Crystal	Symmetry	System	Method	Theoretical band gap [eV]	measured
(112̄0) trigonal LiCuClBr surface	P3m1	3.9 Å thick layer	r²SCAN+D3(BJ)	2.90	-
monoclinic GaAl₅PAs₅	Pm	-	GW (G0W0 from PBE)	1.87	-
3R-WS₂	R3m	free-standing 2D crystal, 3 monolayers	r²SCAN+rVV10	1.25	WS2 (R3m): optical gap 2.02 eV (film, 1 layer, photoluminescence band centre)
rhombohedral GaInS₃	R3̄	-	PBEsol	0.47	GaInS3 (P61): band gap 2.73 eV (imaging spectroscopic ellipsometry)
(111) fluorite-type PtSn₂ surface	-	3.7 Å thick layer	WC	0.00	-
hexagonal PbBr₂	P6₃mc	free-standing 2D crystal, 1L	r²SCAN	3.26	bulk PbBr2 (Pnma): band gap 4.1 eV (8 K, two-photon excitation spectroscopy)
tetragonal SiGeC₂	P4̄m2	-	GW (G0W0 from PBE)	2.22	-
(0001) hcp Rh surface	-	17.5 Å thick layer	PBEsol	0.00	bulk Rh (Fm-3m): band gap 0 eV (a metal, no gap)
(0001) alpha-quartz SiO₂ surface	P3₂21	12.7 Å thick layer	r²SCAN	4.51	bulk SiO2 (quartz, P3121): band gap 9.0 eV (approximate)
(001) orthorhombic MgHf₂O₅ surface	Cmcm	5.2 Å thick layer	r²SCAN	3.83	-
Sc₄Sb₄SeS₅Te₆	-	free-standing 2D crystal	PBEsol	0.78	-
fcc Ir	Fm-3m	(001) surface, 11.5 Å film	r²SCAN	0.00	bulk Ir (fcc, Fm-3m): band gap 0 eV (a metal, no gap)
monoclinic Mg₄Zn₃O₇	C2/m	-	PBEsol	2.18	-
cubic Sr₂ZrTiO₆	Fm3̄m	-	PBEsol+U	2.68	-
ZnSiN2	R3m	(11-20) surface, 4.6 Å film	optB88-vdW	1.07	-
(110) tetragonal Cd₂SSe surface	P4/mmm	8.3 Å thick layer	WC	0.00	-
(100) beta-GaAlO₃ surface	-	5.8 Å thick layer	rSCAN	3.82	GaAlO3 (alloy, R-3c): band gap 6.45 eV (film, XPS energy-loss onset)
tetragonal Pd₃Cu	I4/mmm	-	LDA	0.00	-
monoclinic Ag₂CuSn	Pm	-	optB88-vdW	0.00	-
(110) tetragonal NbP surface	I4₁md	7.0 Å thick layer	PW91	0.00	bulk NbP (I41md): band gap 0 eV (a metal, no gap)
hexagonal MgMn₆Sn₃Ge₃	P6̄m2	-	r²SCAN+rVV10	0.00	-
(010) monoclinic TaNbO₅ surface	P2₁/m	9.6 Å thick layer	r²SCAN	2.54	-
Ca3Ag3As2P	P-62c	-	LDA	0.00	-
ilmenite-type MgGeO₃	-	-	HSE06@PBE	6.07	MgGeO3 (Pbca): optical gap 5.68 eV (polycrystal, 295 K, diffuse reflectance)
CuAu-type CuGaSe₂	-	-	HSEsol	0.89	CuGaSe2 (chalcopyrite, I-42d): band gap 1.68 eV
monoclinic InGaAlBN₄	Pm	-	HSE06@PBE	2.57	-
hexagonal TaMoN₂	P6₃/mmc	-	rev-vdW-DF2	0.00	-
(112̄0) trigonal In₂PAs surface	P3m1	8.4 Å thick layer	BLYP	1.25	-
Ag2Cu2ZnCd	Imm2	-	PBE	0.00	-
PtPd3Ni2Si3	Amm2	(010) surface, 10.6 Å film	LDA	0.00	-
triclinic HfZrW₂N₄O₄	P1	-	WC	0.81	-
(112̄0) w-BN surface	P6₃mc	7.7 Å thick layer	PBE	3.96	bulk BN (hexagonal, P63/mmc): band gap 6.5 eV (approximate)